First-principles data

Calculations on Co1 O6 Pt3 (space group Cmmm) (under an applied pressure of 4 GPa) with LDA+U (remark: not the ground state) yield a mean atomic volume of 11 Å3/atom. Calculations on O2 Te1 Y2 (space group I4/mmm) with DFT (LDA) yield a mean atomic volume of 18 Å3/atom. Calculations on Ba1 Bi1 Cu1 Se3 (space group P21/m) with DFT-r2SCAN yield a mean atomic volume of 28 Å3/atom. With DFT-PBEsol, we obtain for Cu3BiTe4 (space group C2/m) a mean atomic volume of 24 Å3/atom. With DFT-PBEsol, we obtain for CuZn3 (space group I4/mmm) a mean atomic volume of 13 Å3/atom. Calculations on Ga1 In2 P3 (space group I-4m2) (under an applied pressure of 4 GPa) with DFT-PBEsol yield a mean atomic volume of 22 Å3/atom. With DFT-PBEsol, we obtain for Cl3 Cs1 Li2 (space group Immm) a mean atomic volume of 24 Å3/atom. With DFT-r2SCAN, we obtain for Ag2 Al1 Sb1 Te4 (space group I-4) a mean atomic volume of 34 Å3/atom. Calculations on Pd1 Ta2 (space group P4/nmm) (under an applied pressure of 2 GPa) with HSE12s yield a mean atomic volume of 17 Å3/atom. Calculations on As1 Ca1 Cd1 Sb1 Sr1 (space group Cmc21) (uniaxially strained by +2% along [100]) with MACE-MPA-0 (machine-learned potential) yield a mean atomic volume of 30 Å3/atom. Calculations on fcc Pd ((111)-plane biaxial strain: -1.5%) with DFT (LDA) yield a mean atomic volume of 14 Å3/atom. As measured, unstrained Pd (Fm-3m) has a volume of 14.71 Å³/atom (diffraction). Calculations on Hf1 N3 Y2 (space group I4/mmm) with DFT (LDA) yield a mean atomic volume of 13 Å3/atom. Calculations on Cu1 Sn1 Ta1 (space group P63/mmc) with DFT-PBEsol yield a mean atomic volume of 17 Å3/atom. With LAK, we obtain for T2-MgAl2C2 (space group P-3m1) a mean atomic volume of 11 Å3/atom. In the lab, it shows a volume of 11.49 Å³/atom (298 K, diffraction). Calculations on SrCa2Ga4 (space group Immm) with MS-PBEl yield a mean atomic volume of 27 Å3/atom. Calculations on Sr2La2Ag2Se5S (space group C2/m) with PET-OMAD-S (machine-learned potential) yield a mean atomic volume of 27 Å3/atom.